compound	symmetry	case	functional	remark	result	experimental value
LiMnVO4	Cmcm, No. 63	-	r2SCAN+U	-	theoretical band gap 2.49 eV	-
NaCuHgHfO4	Pbcm	-	HSE06	-	energy of formation -1.86 eV per atom	-
K4Mg25	I-43m, No. 217	face: (1 0 0)	r2SCAN, with faces that a learned potential relaxed and DFT didn't	-	formation energy of a 5 nm particle, from slabs that a learned potential relaxed and DFT didn't 0.256 eV per atom	-
Na2CrO3	Cc, No. 9	-	r2SCAN	the magnetic order is undecided	largest atomic moment 1.47 μB; magnetisation 0.30 T; lead of parallel spins over the best other order 0.0 meV per magnetic atom	-
Cs2Rb3Na2Ag8V5O20	I222	-	r2SCAN+rVV10	-	volume 15.8 Å³ per atom	-
YIn7O12	R3, No. 146	-	HSE06	-	theoretical band gap 3.10 eV	-
NaSbS2	R-3m	-	r2SCAN+rVV10	-	volume 22.4 Å³ per atom	NaSbS2 (P-1): volume = 23.95 Å³/atom (diffraction)
NaCa6GdF16	P-6m2, No. 187	-	r2SCAN0	-	density 4.18 g/cm³; energy above competing phases 190 meV/atom	-
Ba2NbO4	I4/mmm	-	r2SCAN+rVV10	-	bulk modulus 129 GPa	-
CaY2Al6	I41/amd, No. 141	-	r2SCAN, at 300 K with vibrations	-	volume at 300 K with vibrations by r2SCAN 20.72 Å³ per atom	-
Mg16Sb8N23F	P1, No. 1	-	r2SCAN	-	density 4.34 g/cm³; energy above competing phases 27 meV/atom; cohesive energy 3.92 eV/atom	-
InSe (indium monoselenide)	P-3m1, No. 164	-	r2SCAN+rVV10	-	density 5.46 g/cm³; energy above competing phases -38 meV/atom; cohesive energy 3.31 eV/atom	InSe (rhombohedral, R3m): density = 5.53 g/cm³